Simulation summary

| Formula | Space group | System | Theory | Remark | Result | observed |
|---|---|---|---|---|---|---|
| In2Hf2O7 | C2/m | - | GGA-PBE | - | theoretical band gap Eg 2.6 eV | - |
| L10 iron platinum | - | under 20 GPa | GGA-PBE | - | volume 13 Å³ per atom | FePt (P4/mmm) at ambient pressure: volume 13.70 Å³/atom (diffraction) |
| CdGe2O7Sn | C2, no. 5 | -2.4% equibiaxial strain in (001) | HSE06@PBE | - | theoretical direct band gap 3.973 eV | - |
| Au5Ba | P6/mmm, no. 191 | +3% axial strain in the [1-100] direction | r²SCAN | - | volume 22 Å³ per atom | unstrained Au5Ba (P6/mmm): volume 21.23 Å³/atom (diffraction) |
| Co6TiSiGe5 | P6mm | - | GGA-PBEsol | - | E_f -0.4 eV atom⁻¹ | - |
| HfSiCN | R3m | - | PET-OMat-S (machine-learned potential) | doubtful: the cell is unstable against strain in DFT | second-order elastic constant C11 -5332 GPa; second-order elastic constant C12 5824 GPa; second-order elastic constant C13 102.9 GPa; second-order elastic constant C33 434.4 GPa; second-order elastic constant C44 -4549 GPa | - |
| RbKPtI6 | F-43m | - | GGA-PBEsol | - | theoretical band gap Eg 0.2 eV | - |
| niobium ditelluride | P63/mmc, no. 194 | - | r2SCAN+rVV10 | - | E_f -0.5 eV atom⁻¹ | - |
| La2P3Rb3 | R-3m, no. 166 | - | revPBE | - | volume 48 Å³ per atom | - |
| CdHg5Te6 | C2 | +3% biaxial strain in the (001) plane, other dimensions held | GGA-PBE | - | mean NN distance 2.742 angstrom; shortest Cd–neighbor distance in the first coordination shell 2.835 angstrom; maximum distance from Cd to its first-shell neighbors 3.046 angstrom | - |
| Ca3In2P4 | Pnnm | on the lattice of Ca3In2As4 | GGA-PBEsol | - | mean NN distance 2.721 angstrom; mean first-shell distance at the P site 2.930 angstrom | - |
| BiLuSe8Ta2 | Cm, no. 8 | - | GGA-PBE | - | conduction-band effective mass 0.37 m0 | - |
| T′-lanthanum cuprate | - | - | PET-OMat-S (machine-learned potential) | - | volume 15 Å³ per atom | La2CuO4 (Cmce): volume 13.63 Å³/atom (diffraction) |
| Cd3HgTe6Zn2 | P3m1, no. 156 | under 1.5 GPa | Stillinger-Weber (force field) | - | volume 31 Å³ per atom | - |
| HfZrS4 | P21/c | - | LDA | doubtful: it includes the strain energy of another functional's geometry | E_f -1.6 eV atom⁻¹ | - |
| TiGe | Fm-3m | - | LDA | - | second-order elastic constant C44 9.12 GPa; Poisson's ratio (Voigt–Reuss–Hill average) 0.374 | - |
| CSi3 | P3m1, no. 156 | +1.8% [0001]/[1-100] shear strain | Tersoff (force field) | - | strain-induced change in total energy 0.989 meV atom⁻¹; shear stress 1.226 GPa | - |
| CdPb3S4 | R-3m, no. 166 | under biaxial strain of +3% in the (0001) plane, other dimensions fixed | GGA-PBE | - | hole effective mass (harmonic mean over directions) 0.356 m0; strain-induced change in total energy 16.52 meV atom⁻¹; direction-averaged in-plane stress σip (positive for tension) 3.381 GPa | - |
| C3Hf2Zr | Cmcm, no. 63 | - | rev-vdW-DF2 | doubtful: it includes the strain energy of another functional's geometry | E − E(I4/mmm ordering) 0.357 meV atom⁻¹ | - |
| MoReS2Se2 | P-6m2, no. 187 | - | GGA-PBE | doubtful: it includes the strain energy of another functional's geometry | E_f -0.5 eV atom⁻¹ | - |
| As4Ga5P | R3m, no. 160 | +1.5% equibiaxial strain in (0001) | TPSS | - | hole effective mass (harmonic mean over directions) 0.114 m0 | - |
| CdZn5S6 | Cm | +0.8% biaxial strain in the (100) plane | GGA-PBE | - | strain-induced change in total energy 0.781 meV atom⁻¹; direction-averaged in-plane stress σip (positive for tension) 0.909 GPa | - |
| GaIn5P3As3 | P3m1 | - | PBEsol+D3(BJ) | - | E_f -0.1 eV atom⁻¹ | - |
| PbSe2Zn | R-3m, no. 166 | under 1 GPa | MACE-MPA-0 (machine-learned potential) | - | volume 24 Å³ per atom | - |
| Mo | Im-3m | - | GGA-PBE | - | density of states within about 0.2 eV of the Fermi energy 0.637 states/eV per atom; average Fermi velocity 7.687 10⁵ m/s; modulus of rigidity (Hill average) 117.8 GPa; modulus of elasticity (Hill average) 306.7 GPa; second-order elastic constant C11 455.2 GPa; second-order elastic constant C12 159.5 GPa | shear modulus 126 GPa (bcc), Young's modulus 330 GPa (annealed), C11 455 GPa (single crystal), C12 163 GPa (body-centered cubic, quoted earlier experiment) |
| CdSeTeZn | Pmm2, no. 25 | - | PET-OMat-S (machine-learned potential) | - | volume 30 Å³ per atom | - |
| B2NSb | P-6m2, no. 187 | - | rev-vdW-DF2 | - | volume 18 Å³ per atom | - |
| AsNb3P3Ta | Cm, no. 8 | +2% equibiaxial strain in (001) | vdW-DF | doubtful | density of states within about 0.2 eV of the Fermi energy 0.156 states/eV per atom | - |
| bismuth ferrite | P4mm, no. 99 | +4.5% equibiaxial strain in (001) | LDA | - | magnetic moment 0.0 μB/atom | BiFeO3 (perovskite): saturation moment per atom 0.01 μB (in a saturating field, 5 K, weak ferromagnetism of canted antiferromagnet, epitaxial film, SQUID magnetometry) |
| Al3As4Ga | P2/m, no. 10 | +2% equibiaxial strain in (100) | GFN1-xTB (tight binding) | doubtful: it relaxed to a cell whose proportions differ from the given one's by over 8% | strain-induced change in total energy 6.011 meV atom⁻¹; direction-averaged in-plane stress σip (positive for tension) 2.635 GPa | - |
| HfZrO4 | P-4m2 | +2.4% biaxial strain in the (001) plane, other dimensions held | MACE-MPA-0 (machine-learned potential) | - | strain-induced change in total energy 22.38 meV atom⁻¹; direction-averaged in-plane stress σip (positive for tension) 12.38 GPa | - |
| VO2 | Fd-3m | - | GGA-PBEsol | - | density of states within about 0.4 eV of the Fermi energy 0.808 states/eV per atom; near-EF spin polarization 12.21 %; largest on-site spin moment 0.108 μB | - |